First-principles data

| Formula | Space group | Case | observed | Method | Remark | Result |
|---|---|---|---|---|---|---|
| Mg9Si5 | P63/m | Al substituting for Mg (11-fold site), 1 in 18 | - | PET-MAD-S 1.6 (machine-learned potential) | - | ΔE_sub 0.87 eV |
| Sc3Sb2Te | - | (010) film, about 12 Å thick ({110} on the underlying cubic axes), with As for the outermost Sb | - | rVV10 | - | computed energy band gap 0.00 eV |
| (11-20)-oriented Co2Ru5 surface | R-3m | film 6.6 angstroms in thickness | - | DFT (PBEsol) | - | mean distance to the closest neighbouring atom 2.462 angstrom; distance between the top and bottom atomic planes of the slab 5.098 angstrom; shortest interatomic contact 2.308 angstrom |
| clinopyroxene MgGeO3 | - | lead incorporated on the magnesium sublattice (site 1 of 2), dopant: Pb, 25% | undoped MgGeO3 (Pbca): optical gap = 5.68 eV (polycrystal, 295 K, diffuse reflectance) | DSH | - | computed max. energy gap near EF 5.234 eV; computed energy of the lowest unoccupied state relative to the highest occupied state 5.234 eV |
| NaC | Immm | lithium incorporated on the sodium sublattice, 1-in-16 replacement | - | HSE06 hybrid DFT | - | computed max. energy gap near EF 4.733 eV; computed energy of the lowest unoccupied state relative to the highest occupied state 4.733 eV |
| AlGa2La4 | R-3m | - | - | HSE06 hybrid DFT | doubtful: it includes the strain energy of another functional's geometry | E_form -0.44 eV atom⁻¹ |
| PdScP | P31m | silver incorporated on the palladium sublattice, 1-in-9 replacement | - | DFT-LDA | doubtful: it includes the strain energy of another functional's geometry | ΔE_sub 1.38 eV |
| Bi3Sr8SbO2 | Amm2 | - | - | MACE-MPA-0 (machine-learned potential) | - | aggregate shear-wave velocity VS 2.142 km/s; elastic Debye temperature θD 223.2 K |
| (100)-oriented Li4OBr2 surface | I4/mmm | film 9.7 angstroms in thickness | - | r2SCAN meta-GGA | - | specific surface energy 0.42 J/m² |
| TaS2 | R-3m | copper incorporated on the tantalum sublattice, 1-in-8 replacement | - | PET-OMAD-S (machine-learned potential) | doubtful: it includes the strain energy of another functional's geometry | ΔE_sub 3.55 eV |
| TiMnTe4 | P-3m1 | neutral Ti vacancy, 24-atom cell, from the pure elements | - | r2SCAN+rVV10 | - | defect formation enthalpy ΔHf 3.84 eV |
| Ag2CuInSe4 | I-42m | (100) surface, 3.6 Å film | - | PBEsol+DMFT | - | maximum long-time d-shell magnetic moment in the paramagnetic phase 0.019 μ_B; instantaneous d-shell moment (maximum over sites) 0.507 μ_B |
| (101)-oriented Ir3Ge surface | I4/mcm | film 6.6 angstroms in thickness | - | DFT (PBEsol) | - | specific surface energy 2.22 J/m² |
| (100)-oriented InCu surface | I4/m | film 14.1 angstroms in thickness | - | HISS | doubtful: it includes the strain energy of another functional's geometry | specific surface energy 0.85 J/m² |
| (010)-oriented Bi3TeSe3 surface | P2_1/m | film 8.1 angstroms in thickness | - | MACE-MPA-0 (machine-learned potential) | - | specific surface energy 0.22 J/m² |
| Au4CaP2 | P4_2/mnm | - | - | PET-MAD-S 1.6 (machine-learned potential) | - | E_form -0.37 eV atom⁻¹ |